First-principles data

formula, space group, system, experiment, theory, remark, result
bismuth rhodium fluoride (BiRhF6), R-3, -, -, r2SCAN, -, α_e 3.71; polaronic binding energy of a conduction electron 187 meV; electron polaron mass 3.0 m0; Fröhlich electron-phonon coupling parameter for holes 5.97; average LO phonon energy 48 meV
lithium niobium oxide (Li7NbO6), R3, electron transport, -, HSE06 + spin-orbit coupling, -, thermopower at 900 K for a doping level of 1e+18 cm⁻³ -864 μV/K; thermopower at 900 K for a doping level of 1e+19 cm⁻³ -665 μV/K; thermopower at 900 K for a doping level of 1e+20 cm⁻³ -467 μV/K; thermopower at 900 K for a doping level of 1e+21 cm⁻³ -268 μV/K
Y3AlC3, Pmma, -, -, r2SCAN, -, plasma energy ħω_p 3.3 eV; ⟨v_F²⟩^(1/2) 0.50 ×10⁶ m/s; spin-summed density of states at the Fermi energy 0.30 per eV per atom; dimensionless electron–phonon coupling (EPC) strength λ 0.34; transport e-ph coupling strength (λ_tr) 0.38; phonon energy at which the cumulative transport electron-phonon coupling reaches half its total 23 meV
GaSi3C3N, Pm, -, -, r2SCAN, -, average on-site harmonic force constant for gallium 281 N/m; average on-site harmonic force constant for silicon 430 N/m; average on-site harmonic force constant for carbon 396 N/m; average on-site harmonic force constant for nitrogen 352 N/m
bismuth gallium telluride (BiGaTe), Cm, -, -, r2SCAN+rVV10 and r2SCAN, -, "highest electromechanical coupling k² in the thickness-shear mode 2.7 %; maximum effective transverse piezoelectric stress constant of a clamped thin film 0.16 C m⁻²; (e_31,f²/ε)_max 0.27 GPa"
CuBF5, C2/c, -, -, r2SCAN, without LO-TO splitting, highest optical phonon frequency at Γ 1123 cm-1
Ca3Ga2P4, C2/c, holes, -, HSE06 + spin-orbit coupling, -, thermopower at 300 K for a doping level of 1e+18 cm⁻³ 367 μV/K; thermopower at 300 K for a doping level of 1e+19 cm⁻³ 181 μV/K; thermopower at 300 K for a doping level of 1e+20 cm⁻³ 58 μV/K
Ag6IrF12, R-3, -, -, r2SCAN, -, ΔE_f -1.38 eV/atom
intermetallic Pr2MgNi2, P4/mbm, -, -, r2SCAN, -, wavenumber shift per unit pressure of the highest-lying mode 3.5 cm-1/GPa; mode Grüneisen parameter of the highest-frequency phonon 0.99; lowest Grüneisen parameter among modes from 50 cm-1 upward 0.4; volumetric elastic modulus 62 GPa
lanthanum gold oxide (La3AuO6), P2/m, electron transport, -, r2SCAN + spin-orbit coupling, -, thermopower at 300 K for a doping level of 1e+18 cm⁻³ -566 μV/K; thermopower at 300 K for a doping level of 1e+19 cm⁻³ -369 μV/K; thermopower at 300 K for a doping level of 1e+20 cm⁻³ -183 μV/K; thermopower at 300 K for a doping level of 1e+21 cm⁻³ -52 μV/K
Ba2CaBi2, Cmc21, electrons, -, r2SCAN + spin-orbit coupling, "The undoped crystal's own electrons and holes change the coefficient by 10 μV/K or more up to 10¹⁸ per cm³ at 900 K, and the second set's often at heavier doping and lower temperature too. Those values hang on the gap, and on giving electrons and holes the same relaxation time. r2SCAN usually makes a gap too narrow. HSE06 gives these bands a gap of 0.95 eV", thermopower at 900 K for a doping level of 1e+18 cm⁻³ -473 μV/K; thermopower at 900 K for a doping level of 1e+19 cm⁻³ -361 μV/K; thermopower at 900 K for a doping level of 1e+20 cm⁻³ -188 μV/K; thermopower at 900 K for a doping level of 1e+21 cm⁻³ -84 μV/K
Tutton salt Tl2Ni(SO4)2·6H2O, -, -, -, r2SCAN+U, -, "RMS atomic displacement (H, a axis, 298 K) 0.190 Å; √⟨u_b²⟩ of H at 298 K 0.191 Å; rms vibrational amplitude of hydrogen in the c direction at 298 K 0.185 Å; RMS atomic displacement (S, a axis, 298 K) 0.143 Å; √⟨u_b²⟩ of S at 298 K 0.133 Å; rms vibrational amplitude of sulfur in the c direction at 298 K 0.129 Å"
barium hafnium zirconium oxide (Ba2HfZrO6), Fm-3m, at a temperature of 300 K, -, r2SCAN, -, cubic force at classical thermal amplitudes (% of harmonic) 14; percent 4-phonon contribution to τ⁻¹ of heat-carrying phonons 22; wave-like tunneling share of κ_L in percent 8
bismuth copper oxide (BiCuO2), P2_1/m, -, -, r2SCAN+rVV10, -, wavenumber shift per unit pressure of the highest-lying mode 5.7 cm-1/GPa; mode Grüneisen parameter of the highest-frequency phonon 0.46; lowest Grüneisen parameter among modes from 50 cm-1 upward -0.68; volumetric elastic modulus 53 GPa
MnPSe4, C2/m, at a temperature of 600 K, -, r2SCAN+rVV10, -, median velocity of phonons carrying heat along the best-conducting direction 2.4 km/s; median relaxation time of heat-carrying phonons along the highest-κ direction 7.3 ps
NaSrAs, P-62m, holes, -, HSE06 + spin-orbit coupling, -, (PF/τ)_max (300 K) 4.8 ×10¹⁰ W/(m K² s); (PF/τ)_max (600 K) 18 ×10¹⁰ W/(m K² s); (PF/τ)_max (900 K) 33 ×10¹⁰ W/(m K² s)
Hg3AsSe4Br, P6_3mc, -, -, r2SCAN+rVV10, -, "single-axis rms displacement u_rms (Hg, 298 K) 0.177 Å; single-axis rms displacement u_rms (As, 298 K) 0.128 Å; single-axis rms displacement u_rms (Se, 298 K) 0.132 Å; single-axis rms displacement u_rms (Br, 298 K) 0.154 Å"
defect chalcopyrite cobalt thiogallate, -, -, -, r2SCAN and PBEsol+U, -, static relative permittivity 9.5
cesium strontium chloride (CsSr2Cl5), Immm, at a temperature of 300 K, -, r2SCAN+rVV10, -, κ_lat 1.0 W/m·K; isotopically pure κ_ph 1.0 W/m·K; lattice thermal conductivity including grain-boundary scattering (100 nm grains) 0.90 W/m·K; lattice thermal diffusivity 0.79 mm²/s; C_V per unit volume 1.30 MJ/(m³ K); heat-capacity-weighted anharmonic phonon linewidth as a percentage of frequency 3.9
magnesium manganese selenide (Mg3MnSe4), Pmn2_1, -, -, r2SCAN+rVV10 and HSE06, -, elastic constant C44 14.3 GPa; elastic constant C55 14.4 GPa; elastic constant C66 15.3 GPa
tungsten oxytetrachloride (WOCl4), I4, electron transport, -, r2SCAN + spin-orbit coupling, -, thermopower at 600 K for a doping level of 1e+18 cm⁻³ -720 μV/K; thermopower at 600 K for a doping level of 1e+19 cm⁻³ -522 μV/K; thermopower at 600 K for a doping level of 1e+20 cm⁻³ -326 μV/K; thermopower at 600 K for a doping level of 1e+21 cm⁻³ -141 μV/K
strontium tungsten oxide (Sr5W3O14), Cc, -, -, r2SCAN, -, ε_∞ 4.10; refractive index 2.02; double refraction 0.023; sub-bandgap reflectance 0.115; electronic polarizability 38.3 Å³ per formula unit; wavenumber of the highest-lying longitudinal polar phonon 954 cm-1
CeB2O4Cl, P-1, -, -, r2SCAN+U and HSE06, -, frequency of the most intense IR-active phonon 1385 cm-1; IR intensity of the most intense mode 2251 km/mol; total infrared absorption intensity 7347 km/mol; wavenumber of the highest-lying longitudinal polar phonon 1570 cm-1
GaSnO(BO3), Pnma, electrons, -, r2SCAN + spin-orbit coupling, -, (PF/τ)_max (300 K) 33 ×10¹⁰ W/(m K² s); (PF/τ)_max (600 K) 53 ×10¹⁰ W/(m K² s); (PF/τ)_max (900 K) 65 ×10¹⁰ W/(m K² s)
strontium scandium sulfide (SrSc2S4), Pnma, at a temperature of 300 K, -, r2SCAN, -, frequency below which phonons contribute 50% of κ_L in 100 nm grains 85 cm-1; frequency below which phonons contribute 90% of κ_L in 100 nm grains 210 cm-1
Ca6Ge2NF, Fm-3m, holes, -, r2SCAN + spin-orbit coupling, "The undoped crystal's own electrons and holes change the coefficient by 10 μV/K or more up to 10¹⁸ per cm³ at 600 K and up to 10¹⁹ at 900 K, and the second set's often at heavier doping and lower temperature too. Those values hang on the gap, and on giving electrons and holes the same relaxation time. r2SCAN usually makes a gap too narrow. HSE06 gives these bands a gap of 0.66 eV", (PF/τ)_max (300 K) 6.4 ×10¹⁰ W/(m K² s); (PF/τ)_max (600 K) 22 ×10¹⁰ W/(m K² s); (PF/τ)_max (900 K) 43 ×10¹⁰ W/(m K² s)
Ca3Sr3As4P2, P-62m, -, -, r2SCAN+rVV10, -, "single-axis rms displacement u_rms (Sr, 0 K) 0.042 Å; single-axis rms displacement u_rms (Ca, 0 K) 0.052 Å; single-axis rms displacement u_rms (As, 0 K) 0.044 Å; single-axis rms displacement u_rms (P, 0 K) 0.053 Å"
Pr4O4Se3, Amm2, -, "volume 20.11 Å³/atom (293 K, diffraction)", r2SCAN, -, V/N 20.6 Å³ per atom
cesium bismuth oxide (CsBiO2), C2/c, electron transport, -, HSE06 + spin-orbit coupling, -, thermopower at 600 K for a doping level of 1e+18 cm⁻³ -669 μV/K; thermopower at 600 K for a doping level of 1e+19 cm⁻³ -471 μV/K; thermopower at 600 K for a doping level of 1e+20 cm⁻³ -276 μV/K; thermopower at 600 K for a doping level of 1e+21 cm⁻³ -100 μV/K
In2GeS4, Pnma, -, -, r2SCAN, -, "RMS atomic displacement (S, a axis, 298 K) 0.114 Å; √⟨u_b²⟩ of S at 298 K 0.102 Å; rms vibrational amplitude of sulfur in the c direction at 298 K 0.111 Å"
Co2Sr3O4Cl2, I4/mmm, -, -, r2SCAN+U, -, net magnetization 0.00 μB/atom
cesium silver titanium sulfide (Cs2Ag2TiS4), P4_2/mcm, at a temperature of 300 K, -, r2SCAN+rVV10, -, cubic force at classical thermal amplitudes (% of harmonic) 21; percent 4-phonon contribution to τ⁻¹ of heat-carrying phonons 15; wave-like tunneling share of κ_L in percent 10